According to the RPA on a reaction (on r2SCAN's orbitals), defect chalcopyrite HgGa2Te4 (space group I-4, tetragonal) has an energy to give off solid Te by the RPA of 0.44 eV per Te atom.
At the r2SCAN meta-GGA level, Ti3Fe2Be (space group P4/mmm, tetragonal) shows a volume of 12.6 Å³ per atom.
According to r2SCAN meta-GGA, the Ba5Ru2O10 (10-10) surface (space group P6_3/mmc, hexagonal) has a surface energy of 0.81 J/m².
At the HSE06 hybrid DFT level, Mn3Si2Se6 (space group P-31c) shows a calculated least direct gap of 2.39 eV and a calculated band gap with spin-orbit coupling of 2.10 eV.
At the HSE06 hybrid DFT level, KZnAsO4 (space group I-4, tetragonal) shows a calculated band gap of 5.22 eV.
According to r2SCAN meta-GGA, Na2Sb2(C2O4)F6 (space group C2/c, monoclinic) has a calculated band gap of 3.47 eV.
At the r2SCAN meta-GGA level, Pb3CrS5 (space group P63/mcm) shows a formation energy of -0.61 eV per atom.
According to HSE06 hybrid DFT, BaSc2Te4 (space group Pnma, orthorhombic) has a calculated least direct gap of 1.04 eV and a calculated band gap with spin-orbit coupling of 0.78 eV.
At the r2SCAN meta-GGA level, TiV5 (space group P-1, triclinic) shows a volume of 14.0 Å³ per atom.
At the r2SCAN meta-GGA level, a (011)-oriented surface of Al5O6(BO3) (space group Cmc2_1, orthorhombic) (remark: may be polar) shows a surface energy of 1.64 J/m².
At the G0W0 from r2SCAN (with r2SCAN's spin-orbit coupling added) level, BaLa2S4 (space group I-42d, tetragonal) shows a calculated least direct gap by G0W0 with spin-orbit coupling of 3.52 eV and a calculated excess of the least direct gap over the band gap by G0W0 with spin-orbit coupling of 0.01 eV.
According to HSE06 hybrid DFT, La2Mn2O3Se2 (space group I4/mmm, tetragonal) has a calculated band gap of 2.50 eV. As measured, it has an optical gap of 1.56 eV (single crystal, dark exciton).
At the r2SCAN+U level, NiTiTeO6 (space group P4_2nm, tetragonal) shows a formation energy of -1.94 eV per atom.
At the r2SCAN+rVV10 level, Ga2SnSiS6 (space group Fdd2, orthorhombic) shows a formation energy of -0.68 eV per atom.
According to PBEsol+DMFT at 600 K, paramagnetic, monoclinic KCrF3 has a largest instantaneous local moment along one axis by DMFT of 3.96 μB, a paramagnet's largest lasting local moment along one axis by DMFT of 3.93 μB and a gap of the paramagnet by DMFT of 3.2 eV.
At the r2SCAN meta-GGA level, Y5Mo2O12 (space group C2/m) shows a bulk modulus of 171 GPa.
At the rev-vdW-DF2 level, NbTe5 (space group Cmcm, orthorhombic) shows a density of 6.51 g/cm³, an energy above competing phases of 65 meV/atom and a states at Fermi level of 0.53 per eV per atom.
According to DFT (PBEsol), SrZrSe3 (space group Pnma, orthorhombic) (compare: mixture) has a volume in PBEsol of 24.91 Å³ per atom and a formation energy in PBEsol of -1.633 eV per atom.
At the r2SCAN meta-GGA level, V5GaC2 (space group Amm2, orthorhombic) (NSP calculation) shows a calculated band gap of 0.00 eV.
According to PBEsol+DMFT at 600 K, paramagnetic, SrCu3Mn4O12 (space group Im-3, cubic) has a largest instantaneous local moment along one axis by DMFT of 3.14 μB, a paramagnet's largest lasting local moment along one axis by DMFT of 2.95 μB and a gap of the paramagnet by DMFT of 1.51 eV.
According to r2SCAN meta-GGA, Fe13Ir3 (space group P4/mmm, tetragonal) has a formation energy of -0.13 eV per atom.
According to r2SCAN meta-GGA, Mg3Ru2 (space group P4_132, cubic) has a volume of 16.5 Å³ per atom. Experiment gives it a volume of 16.68 Å³/atom (293 K, diffraction).
According to r2SCAN+U, AlVMoO7 (space group Pnma, orthorhombic) has a net magnetic moment of 0.00 μB per atom.
According to HSE06 hybrid DFT, rutile GeO2 has a volume of 9.3 Å³ per atom. Measurements on it find a volume of 9.26 Å³/atom (diffraction).